Computed values

1. ordered W<sub>0.5</sub>Mo<sub>0.5</sub>Te<sub>2</sub> (Cm), nanosheet, 1 layer: GLLB-SC hole mass (harmonic mean over directions) 0.534 m_e
2. disilicon carbide (Si<sub>2</sub>C) (C222<sub>1</sub>), (010) face, 3.7 Å film: PBE (remark: doubtful) work function 4.52 eV
3. titanium monosilicide (TiSi) (Cmmm), neutral vacant titanium site, 32-atom cell: LDA density of states within about 0.4 eV of the Fermi level 0.633 states/eV per atom
4. Co<sub>2</sub>Nb (Fd-3m), platinum atom occupying a cobalt lattice site, 1 in 16: PET-OMat-S (machine-learned potential) substitution energy -0.45 eV
5. ZrSn3Se8 (P-3m1), sheet, 1 layer: optB88-vdW electron affinity 6.18 eV
6. scandium aluminate (ScAlO<sub>3</sub>) (C2/m): MACE-MPA-0 (machine-learned potential) volume 11.6 Å³/atom; vs lab value: ScAlO3 (Pnma): volume 9.30 Å³/atom (diffraction)
7. CdI2-type magnesium iodide (P-3m1), nanosheet, 2 layers: LDA electron affinity 3.01 eV
8. FeNi, thin (110)-oriented layer, about 9 Å thick ({100} on the underlying cubic axes): PBE net magnetic moment 1.69 μB/atom